When MgAl2Se4 in I-4, #82 is calculated with LDA, the CBM effective mass is 0.20 m₀. When AuIn3As2Te2 in P-4m2 (+6.75% shear strain between [110] and [001]) is calculated with PET-OMat-S (machine-learned potential), the ΔE vs. the undeformed cell is 11.70 meV per atom and the τ_shear is 1.669 GPa. When LaGa2 in I4_1/amd, #141 is calculated with TPSS, the volume per atom is 23.5 Å³ per atom. In the lab, LaGa2 (P6/mmm) shows a volume of 23.79 Å³/atom (diffraction). We ran HSE06+D3(BJ) on Ge4S2Se5Te in P3m1, #156 and found that its average DOS within approximately ±0.4 eV of the Fermi level is 0.193 states/eV per atom. When L21 MnPd2Ge is calculated with LDA, the magnetization M is 1.01 Bohr magnetons per atom. Experimentally, MnPd2Ge (Fm-3m) has a saturation moment per atom of 0.8 μB (L2_1, additional phase present). When BaSrZn2SiGe in P3m1 is calculated with GGA-PBEsol, the enthalpy of formation is -0.48 eV atom⁻¹. When Y2AgSn in Amm2, #38 is calculated with GGA-PBEsol, the min. optical phonon freq. at Γ (imag. as negative) is 75.49 cm⁻¹, the electron-phonon coupling constant λ is 0.267 and the electronic mean free path ℓ at 300 K is 4.940 nm. We ran SevenNet-l3i5 (machine-learned potential) on YPd in Cmcm, #63 (remark: without LO-TO splitting) and found that its highest phonon wavenumber at q = 0 (without LO–TO splitting) is 145 cm⁻¹. We ran r²SCAN on gallium niobate in C2/m, #12 and found that its average Ga-site bond length (6 nearest neighbors) is 1.991 Å. When Sr2BiSbO6 in R-3 is calculated with HSE, the volume per atom is 14.7 Å³ per atom. When Zr2InN in R-3m, #166 is calculated with GGA-PBEsol, the average DOS within approximately ±0.2 eV of the Fermi level is 0.426 states/eV per atom, the average vF is 3.938 10⁵ m/s, the intraband plasma frequency ωp (isotropic average) is 3.728 eV, the free-carrier plasma energy in the ab plane is 3.767 eV, the unscreened plasma frequency along c is 3.648 eV and the direction-averaged ρλ is 17.93 10⁻¹⁶ Ω m². We ran PET-OMAD-S (machine-learned potential) on InScO3 in R3c, #161 and found that its second-order elastic constant C44 is 66.58 GPa, its Poisson's ratio (Voigt–Reuss–Hill average) is 0.333, its longitudinal sound speed in the polycrystalline material is 6.652 km/s, its transverse elastic wave velocity in the polycrystal is 3.330 km/s and its elastic Debye temperature θD is 483.5 K. When Li2GeSeTe in P2_1/m, #11 is calculated with r²SCAN, the volume per atom is 23.7 Å³ per atom. We ran LDA on Sc2O in P-3m1, #164 and found that its calculated band-gap energy is 0.00 eV. We ran r²SCAN on BaSr2H3O3Br3 in R3, #146 and found that its ε(0) is 8.1. When WPtMo2S8 in P-6m2, #187 is calculated with LDA, the average DOS within approximately ±0.4 eV of the Fermi level is 0.249 states/eV per atom. We ran PBEsol+SOC on MnNi3Ga2 in P-3m1, #164 (-0.75% biaxial strain in the (0001) plane) and found that its average DOS within approximately ±0.2 eV of the Fermi level is 0.602 states/eV per atom, its largest on-site spin moment is 3.308 Bohr magnetons and its largest magnitude of the atomic orbital moment μL is 0.015 Bohr magnetons. When SrCuSb in P-6m2, #187 is calculated with HSE, the average DOS within approximately ±0.2 eV of the Fermi level is 0.123 states/eV per atom. When SrGa4 in I4/mmm, #139 is calculated with rev-vdW-DF2 (remark: doubtful: it includes the strain energy of another functional's geometry), the enthalpy of formation is -0.43 eV atom⁻¹. When Mg6ZnGa in Pm-3, #200 is calculated with HSE, the enthalpy of formation is -0.03 eV atom⁻¹. We ran r2SCAN+D3(BJ) on Te2O2SeS in Pm, #6 and found that its density is 5.581 g cm⁻³, its average nearest-neighbor distance is 2.143 Å, its mean Se–neighbor distance (2 nearest neighbors) is 2.622 Å and its mean S–neighbor distance (2 nearest neighbors) is 2.516 Å. We ran HSE on V2MoCo9 in P-3m1, #164 and found that its compression modulus is 292 GPa. We ran vdW-DF2 on Co2AlGe2 in P-3m1, #164 (+2% biaxial strain in the (0001) plane, other dimensions held) and found that its average DOS within approximately ±0.2 eV of the Fermi level is 0.419 states/eV per atom, its ΔE vs. the undeformed cell is 6.938 meV per atom and its mean biaxial stress (tension positive) is 3.621 GPa. When Ga2Se2Te in Immm, #71 is calculated with WC, the volume per atom is 23.8 Å³ per atom. As measured, Ga2Se2Te (I41md) has a volume of 28.26 Å³/atom (diffraction).